Calculated properties

fluorite-type lanthanum dihydride [Fm$\bar{3}$m, No. 225] by PBE+SOC → calculated band gap 0.00 eV [measured: band gap = 0 eV (a metal, no gap)]
CaAl2Si2-type Mg$_{2}$BaAs$_{2}$ [P$\bar{3}$m1, No. 164] by optB88-vdW → calculated band gap 1.29 eV
O3-NaScO2 [R-3m], +2% biaxial strain in the (0001) plane by r2SCAN meta-GGA → calculated band gap 4.61 eV
HfSiC$_{2}$ [P3m1, No. 156], uniaxially strained by -2.4% along [1$\bar{1}$00] by DFT (PBEsol) → calculated band gap 1.04 eV
B1 lithium fluoride by DFT (PBEsol) → calculated band gap 9.04 eV [measured: band gap = 14.2 eV]
zinc-blende GaAs [F-43m], at 1.5 GPa by DFT (PBEsol) → calculated band gap 0.58 eV [measured: GaAs (F-43m) at ambient pressure: band gap = 1.42 eV (300 K, bulk)]
Ca3PCl3 [Pm-3m], -3% biaxial strain in the (001) plane by r²SCAN+rVV10 → calculated band gap 1.88 eV
Ta [Im-3m], at 4 GPa by r2SCAN meta-GGA → calculated band gap 0.00 eV [measured: Ta (Im-3m) at ambient pressure: band gap = 0 eV (a metal, no gap)]
B1 lead selenide by HSE06@PBE → calculated band gap 0.53 eV [measured: band gap = 0.27 eV (approximate)]
ZnMg$_{3}$O$_{4}$ [P4/mmm, No. 123], -1.6% (001) biaxial strain by DFT-LDA → calculated band gap 2.58 eV
Be$_{4}$Te$_{3}$Se [P$\bar{4}$3m, No. 215] by PBE+D3 → calculated band gap 2.96 eV
AlLiSi [F$\bar{4}$3m, No. 216], +2% equibiaxial strain in (110), other strain components zero by HSE06 hybrid DFT → calculated band gap 0.47 eV